Calculated properties

inverse Heusler Fe2CoGa | OFR2 | theoretical band gap 0.00 eV
KSbS2 in C2/c | HSE06 with spin-orbit coupling | theoretical band gap 2.13 eV [expt.: band gap = 1.67 eV (polycrystal, 300 K, database entry flagged as not calculated)]
Ni2GaS3 in Cc | r2SCAN meta-GGA | theoretical band gap 0.00 eV
AgS2 in Pa-3 | HSE06 hybrid DFT | theoretical band gap 0.00 eV
hexagonal SrNi2Ir3 in P6/mmm | GGA-PBEsol | theoretical band gap 0.00 eV
rhombohedral MgCN2 in R-3m | HSE06+D3 | theoretical band gap 5.11 eV
rhombohedral Ag2ZrTeO6 in R-3 | PBE0 | theoretical band gap 4.27 eV
tetragonal Fe6CoSi in P4/mmm | r2SCAN meta-GGA | theoretical band gap 0.00 eV